Calculated properties

Crystal  Symmetry  System  measured  Theory  Remark  Result
GeC3O8  C2  -  -  HSE06@PBE  -  calculated largest energy gap near the Fermi level 6.310 eV; calculated occupied-unoccupied gap 6.310 eV
hexagonal ZrTiInN  P-6m2  Cd_In defect (next to 6 In and 6 Ti), substituted fraction x = 1/8  -  DFT-r2SCAN  -  electronic DOS in a window of about ±0.4 eV centered on the Fermi energy 0.447 states/eV per atom
tetragonal Li2Mg4GaAg  P4/mmm  -  -  PET-MAD-S 1.6 (machine-learned potential)  -  ΔH_mix relative to LiMg2Ag (Fm-3m) and LiMg2Ga (Fm-3m) -14.69 meV/atom
fcc Co  -  -  Co (cubic close-packed (fcc), nanocrystalline, Fm-3m): ordered moment = 1.8 μB (film, 21.6 nm, for Co, 300 K, SQUID magnetometry)  DFT-PBE  -  electronic DOS in a window of about ±0.4 eV centered on the Fermi energy 1.145 states/eV per atom; spin polarization around the Fermi energy -59.54 %; maximum site-projected spin moment 1.629 Bohr magnetons
CoSi  -  (001) film, about 9 Å thick, with Fe for the outermost Co  -  DFT-PBE  -  electronic DOS in a window of about ±0.2 eV centered on the Fermi energy 0.745 states/eV per atom; spin polarization around the Fermi energy -20.88 %; maximum site-projected spin moment 1.344 Bohr magnetons
SrPbZrTiO6  Pmm2  -  -  PBE0  doubtful: it includes the strain energy of another functional's geometry  ΔH_mix relative to Pb2ZrTiO6 (P4mm) and Sr2ZrTiO6 (P4mm) 2.969 meV/atom
ZrTa4C5  R-3m  Na substituting for Zr, 1 in 4  -  DFT-PBE  -  substitution energy E_sub 4.66 eV
tetragonal Co2NiSi6  I4/mmm  (100) facet, d_slab = 5.6 Å  -  DFT-PBE  doubtful: it includes the strain energy of another functional's geometry  surface energy σ 1.61 J/m^2
thiospinel NiCo2S4  -  -  -  PET-OMat-S (machine-learned potential)  -  heat of formation -0.47 eV atom⁻¹
orthorhombic Si2CGe  Pmn21  neutral Ge_C defect, calculated in a cell of 32 atoms  -  DFT-PBE  -  average nearest-neighbor outward relaxation at the defect site 0.335 Å; maximum host-atom displacement 0.356 Å
orthorhombic Sb2Te3  Pnma  free-standing 2D crystal, layer count 1  -  PBE0@PBE  -  calculated direct band gap 1.848 eV
monoclinic NbVMoO8  Cm  -  -  vdW-DF-cx  -  heat of formation -2.38 eV atom⁻¹
L12 Pd3Sn  Pm-3m  -  a = 3.97 Å (cubic (fcc))  DFT-r2SCAN  -  lattice parameter a 4.008 Å; D_calc 11.30 g cm⁻³; mean nearest-neighbor separation 2.834 Å; minimum nearest-neighbour distance 2.834 Å
rhombohedral ordered In0.8Ga0.2As  R3m  -  -  SevenNet-l3i5 (machine-learned potential)  -  bulk modulus B0 50 GPa
MgZnO2  Cmmm  neutral Zn vacancy, 32-atom cell, from the pure elements  -  SevenNet-0 (machine-learned potential)  -  energy of formation 5.29 eV
tetragonal ordered Si1.5Ge0.5C  I-4m2  -  -  DFT-PBEsol  -  average volume per atom 13.1 Å^3/atom